Computed values

Calculations on orthorhombic Ge₃Y (#63) with HSE06 yield a volume per atom of 20.5 Å3/atom. Calculations on tetragonal Au₆NiPd (#139) (-2% (001) biaxial strain) with r2SCAN yield a volume per atom of 16.3 Å3/atom. With r²SCAN+rVV10, we obtain for 3R-WS2 (R3m) a volume per atom of 18.1 Å3/atom. In the lab, WS2 (R3m) shows a volume of 17.74 Å³/atom (diffraction). Calculations on orthorhombic Au₂Fe₄Pt (#65) with EAM (force field) yield a volume per atom of 13.2 Å3/atom. Calculations on Ti4Si3O (Cmmm) with HSE06 yield a volume per atom of 14.7 Å3/atom. With PET-MAD-S 1.6 (machine-learned potential), we obtain for tetragonal Br₄CuIn (#82) a volume per atom of 31.5 Å3/atom. Calculations on CoPd5 (R32) with MS-PBEl yield a volume per atom of 14.3 Å3/atom. With r2SCAN, we obtain for Ag3Pd3Sn2 (R3m) a volume per atom of 17.2 Å3/atom. With PET-OMat-S+D3(BJ) (machine-learned potential), we obtain for LiCd2GaSe3S (P1) a volume per atom of 24.8 Å3/atom. With r2SCAN, we obtain for ScAuV2O7 (C2) a volume per atom of 13.7 Å3/atom. With r2SCAN, we obtain for cubic Mn₃Ni (#223) a volume per atom of 10.4 Å3/atom. Calculations on Ta5Ag3 (C2/m) with WC yield a volume per atom of 17.4 Å3/atom.